## monoclinic Sn4Na3S8 in P2/m
r2SCAN+rVV10 results
lowest Drude plasma frequency in any crystal direction: 0.64 eV
resistivity scaling figure of merit ρ_0 × λ: 70.8 10⁻¹⁶ Ω m²
ρ × λ (worst-case axis): 375.5 10⁻¹⁶ Ω m²

## Ruddlesden–Popper Sn2Sr3O7(100) in Cmc21
r²SCAN results
valence band maximum below the vacuum level: 4.37 eV

## rhombohedral ScSb3Te6 in R-3m
r2SCAN+rVV10 results
average volume per atom: 32.4 Å3/atom

## orthorhombic RhNbGe in Pnma
r²SCAN results
average volume per atom: 15.4 Å3/atom

## triclinic MnMg2SbO6 in P1
Boltzmann equation in r2SCAN+U results
relative contribution of phonon coherences to the lattice thermal conductivity at 300 K (BTE, r2SCAN+U): 3.00 %
average frequency-normalised phonon broadening at 300 K at the r2SCAN+U level: 1.2 %

## tetragonal SnPb3 in P-4m2
r²SCAN results
density: 7.62 g/cc
energy relative to competing phases: 155 meV/atom
cohesive energy per atom: 2.77 eV atom⁻¹
D(E_F): 0.20 per eV per atom

## trigonal Ti3FeS6 in P-31c
r²SCAN results
site magnetic moment (max.): 3.38 μB
saturation magnetization: 0.00 T
Fermi-level spin polarization magnitude: 0.00 %
FM stabilisation energy against the most favourable competing order: -14 meV per magnetic atom
lab value: Ti3FeS6 (phase not stated): saturation moment per atom 0.21 μB (saturation moment, per intercalated metal atom)

## Ni3Be2Si in P-3m1
r2SCAN+rVV10 results
magnetic moment: 0.00 μB/atom

## orthorhombic Sc3SeS2 in Immm
r²SCAN results
magnetic moment: 0.00 μB/atom

## hexagonal Ru3YB2(10-11) in P6/mmm
r²SCAN results
electron work function: 4.09 eV

## MgAuInSe3 in Cm
HSE06 results
hole Fermi surface complexity factor (HSE06): 5.6
m_h* in the lightest direction (HSE06): 0.23 m₀
largest eigenvalue of the HSE06 hole effective mass tensor: 20.94 m₀
minimum vertical separation between the two highest valence bands near the VBM (HSE06): 0.42 eV
assured hole Fermi surface complexity factor (HSE06): 4.2
assured HSE06 hole DOS effective mass: 1.68 m₀

## orthorhombic HfAg2Cs2S4 in C222
r2SCAN+rVV10 results
magnetic moment: 0.00 μB/atom

## monoclinic NaCuSO4F in C2/c
r2SCAN, with a whole hole results
full-core-hole (FCH) O 1s photoabsorption cross section at the lowest-energy peak: 1.701 Mb
position of the first O K-edge XANES peak (full core hole): 536.06 eV
energy of the first inflection in the oxygen K-edge XANES in the full core-hole (FCH) approximation: 534.1 eV
position of the oxygen K-edge absorption maximum in the full core-hole (FCH) approximation: 536.1 eV

## tetragonal GdLiCl4 in I41/a
r²SCAN results
remark: the magnetic order is undecided
magnetic moment: 1.17 μB/atom

## cubic Laves phase Mg2La
r²SCAN results
formation enthalpy: -0.15 eV atom⁻¹

## hexagonal Ga2S3 in P61
at 0 K, r2SCAN results
largest linear electro-optic coefficient at constant strain: 4.13 pm/V
maximum clamped n³r/ε (ε along the applied field): 4.96 pm/V
clamped n³r along the optimal direction: 54.1 pm/V

## boron subarsenide (B6As)
Boltzmann equation in r2SCAN results
r2SCAN BTE coherent share of κ_lat at 300 K: 0.00 %
κ_ph anisotropy ratio (max/min, 300 K, r2SCAN-BTE): 1.21
lattice thermal conductivity along the least conductive direction at 300 K (BTE, r2SCAN): 121.77 W/(m·K)
mean relative spectral width of the phonon modes at 300 K from Boltzmann transport theory at the r²SCAN level: 0.20 %
r2SCAN direction-averaged lattice thermal conductivity κ_L at 300 K: 139.19 W/(m·K)
lab value: thermal conductivity 1.2 W/(cm K) (rhombohedral)

## rhombohedral AlZnAsSe in R3m
r2SCAN's bands fitted to HSE06's (with spin-orbit coupling) results
input bandgap (HSE06+SOC): 2.25 eV

## monoclinic TaTi3N in Pm, spin-orbit: if heavy
Eliashberg theory (on r2SCAN's linear response, with PBEsol's spin-orbit correction) results
superconducting transition temperature from isotropic Eliashberg theory: 0.4 K
anisotropic Eliashberg T_c (r2SCAN, with any spin-orbit correction): 0.5 K
electron-phonon coupling constant λ: 0.41
logarithmic average phonon frequency ω_log in r2SCAN, including any spin-orbit correction: 19.8 meV
Sommerfeld constant from r2SCAN with any spin-orbit coupling correction included: 9.72 mJ/(mol K²)
defect-free London length λ_L: 73 nm

## Sr6HfO8 in Fm-3m
Boltzmann equation in r2SCAN results
r2SCAN BTE coherent share of κ_lat at 300 K: 6.78 %
κ_ph anisotropy ratio (max/min, 300 K, r2SCAN-BTE): 1.00
lattice thermal conductivity along the least conductive direction at 300 K (BTE, r2SCAN): 4.83 W/(m·K)
mode-averaged phonon linewidth normalized by frequency at 300 K with the r2SCAN meta-GGA: 2.7 %
r2SCAN direction-averaged lattice thermal conductivity κ_L at 300 K: 4.83 W/(m·K)

## Ti2CuSi4 in Cmcm
phonons alone in PBEsol, at 300 K results
electronic mean free path ℓ at T = 300 K: 9.0 nm

## Li3TaO4 in P2/c
r2SCANh results
average volume per atom: 9.2 Å3/atom
lab value: Li3TaO4 (C2/c): volume 9.43 Å³/atom (293 K, diffraction)

## monoclinic Tm2Te4O11 in C2/c
r2SCANh results
formation enthalpy: -2.01 eV atom⁻¹

## FeB-type PtY in Pnma
r2SCAN+rVV10 results
density: 10.83 g/cc
energy relative to competing phases: -93 meV/atom
cohesive energy per atom: 6.55 eV atom⁻¹
D(E_F): 0.56 per eV per atom